vanadium boride V₃B₄ [#71], non-spin-polarized | r2SCAN | volume: 8.4 Å³ per atom; vs observed: V3B4 (Immm): volume 8.52 Å³/atom (diffraction)